r²SCAN+SOC predicts that La substituting for Y in YNi3Zn2 (Cmmm) (1 in 6) has a substitution energy E_sub of 0.36 eV.

HSEsol predicts that tetragonal Ti4Nb4Ir(110) surface (I4/mmm, #139) (13.6 Å film) has a work function φ of 4.95 eV.

vdW-DF3-opt2 predicts that P substituting for B in BaIrRhB2 (I-4m2) (1 in 10) has a DOS within ~0.4 eV of EF of 0.302 states/eV per atom.

HSE12 gives monoclinic Tl2ZrBr6(001) surface (C2/m, #12) (12.2 Å film) (remark: doubtful: it includes the strain energy of another functional's geometry) a surface energy per unit area of 0.04 J m⁻².

r²SCAN+D3(BJ) predicts that monoclinic RbNaMgO2(001) surface (C2/c, #15) (9.3 Å film) has a calculated Eg (direct) of 2.187 eV.

r2SCAN predicts that Cs2KRbHg2Te2 (P4222) has a calculated band gap Eg of 2.13 eV.

PBEsol predicts that the (110) surface of MoPt4 (I4/mmm) (3.9 Å film) has a surface energy per unit area of 2.52 J m⁻².

r²SCAN0 predicts that trigonal MgZn7S4Se4 (P3m1, #156) has a calculated largest spacing between adjacent energy levels near the Fermi level of 3.738 eV and a calculated electronic gap between occupied and empty levels of 3.738 eV.

Measurements on MgO2 (Pa-3) find an optical gap of 4.41 eV (nanostructure, UV-Vis absorption). HSE06 gives Ca_Mg in pyrite-type MgO2 (1 in 16) a calculated largest spacing between adjacent energy levels near the Fermi level of 6.249 eV and a calculated electronic gap between occupied and empty levels of 6.249 eV.

PET-OMat-S (machine-learned potential) gives the (001) surface of ZrTiO4 (P21) (5.1 Å film) a surface energy per unit area of 1.96 J m⁻².

PBEsol predicts that the (110) surface of AgCuSn (F-43m) (8.6 Å film) (remark: doubtful) has a DOS within ~0.2 eV of EF of 0.323 states/eV per atom.

r2SCAN predicts that monoclinic CaMgCu4Si2Se6Te2 (Cm, #8) has a harmonic mean of the directional hole effective masses of 0.614 m_e and an enthalpy of mixing ΔH_mix from the Cm end members MgCu2SiSe3Te and CaCu2SiSe3Te of 13.17 meV/atom.

TASK predicts that rhombohedral Sr2AsCl(11-20) surface (R-3m, #166) (11.1 Å film) has a conduction band minimum below the vacuum level of 0.79 eV.

r2SCAN predicts that neutral v_Fe (next to 2 Co, 6 Ni and 4 Pt) in orthorhombic Fe2Co2PtNi3 (Pmm2, #25) (32-atom cell) has a DOS within ~0.4 eV of EF of 0.690 states/eV per atom, a spin polarization P close to the Fermi level of -60.68 %, a net spin magnetisation per cell of 45.67 μB and a highest spin magnetic moment among all atomic sites of 3.256 μB.

r2SCAN gives neutral v_Ga (site 4 of 5) in a sheet of InGa5TeSe5 (36-atom cell) a thickness excluding van der Waals radii of 5.155 Å, a mean radial displacement of the defect's first coordination shell (positive outward) of 0.160 Å and a largest displacement of a host atom of 0.780 Å.

r2SCAN predicts that orthorhombic ZrPtPd2 (Cmcm, #63) has a unit cell dimension a of 5.641 Å, a b lattice parameter of 9.841 Å, a length of lattice vector c of 4.655 Å, a crystal density of 12.83 g/cc, an average nearest-neighbor distance of 2.798 Å and a min. internuclear distance of 2.789 Å.

As measured, undoped Cu2ZnSnSe4 (I-4) has a band gap of 1.0 eV. HSE06 predicts that Na_Sn in tetragonal Cu2ZnSnSe4 (I-42m, #121) (1 in 4) (remark: doubtful: the moment doesn't fit the electron count, so bands are partly filled on this k-mesh) has a calculated largest spacing between adjacent energy levels near the Fermi level of 0.375 eV, a calculated electronic gap between occupied and empty levels of 0.000 eV, a net spin magnetisation per cell of 0.750 μB and a highest spin magnetic moment among all atomic sites of 0.044 μB.

HSE06 predicts that hexagonal CaYPt4In2(11-20) surface (P-6m2, #187) (4.5 Å film) has a work function φ of 3.82 eV.

r²SCAN0 gives rhombohedral Ba2SrB2O6 (R-3m, #166) a calculated largest spacing between adjacent energy levels near the Fermi level of 6.194 eV and a calculated electronic gap between occupied and empty levels of 6.194 eV.

vdW-DF3-opt1 gives rhombohedral HgZn2S2Se(11-20) surface (R3m, #160) (9.8 Å film) a VBM depth below vacuum of 5.64 eV.

PBEsol gives neutral Sn_i in cubic K2TaSnO6 (Fm-3m, #225) (30-atom cell) a largest displacement of a host atom of 1.170 Å.

PBEsol gives hexagonal EuHgPb(10-10) surface (P63mc, #186) (12.9 Å film) a highest spin magnetic moment among all atomic sites of 6.928 μB.

PBEsol gives cubic TiRhCuSn (F-43m, #216) a calculated electronic gap between occupied and empty levels of 0.021 eV.

r2SCAN predicts that the (100) surface of ScRuCoP2 (I-4m2) (7.6 Å film) has an average nearest-neighbor distance of 2.320 Å, a distance between the top and bottom atomic planes of the slab of 6.008 Å and a min. internuclear distance of 2.147 Å.

PBEsol predicts that a neutral Pd vacancy (site 3 of 5) in ScPd14Zn (P4/mmm) (32-atom cell) has a DOS within ~0.4 eV of EF of 1.132 states/eV per atom.

HSE06 gives Th2Al2C3 (Pnnm) a DOS within ~0.4 eV of EF of 0.080 states/eV per atom.

LDA gives neutral v_Pt (next to 1 S and 5 Se) in monoclinic TaPt2SSe5 (Cm, #8) (36-atom cell, from the pure elements) (remark: doubtful: it includes the strain energy of another functional's geometry) an energy of formation of 1.44 eV.

HSE06 gives a neutral Pt vacancy in CaPt4Ag (F-43m) (24-atom cell, from the pure elements) (remark: doubtful: it includes the strain energy of another functional's geometry) an energy of formation of 2.03 eV.

r2SCAN predicts that the (001) surface of CdHfF6 (Fm-3m) (12.6 Å film) has a conduction band minimum below the vacuum level of 3.95 eV.

r2SCAN predicts that Re_In in delafossite CuInO2 (R-3m, #166) (1 in 7) (remark: doubtful) has a substitution energy E_sub of 2.63 eV.

PBEsol predicts that monoclinic AgSbSe3(100) surface (C2/m, #12) (20.4 Å film) has a DOS within ~0.2 eV of EF of 0.525 states/eV per atom.

SevenNet-0 (machine-learned potential) predicts that Bi_Sn in cubic RhSn2 (Fm-3m, #225) (1 in 16) has a substitution energy E_sub of 0.47 eV.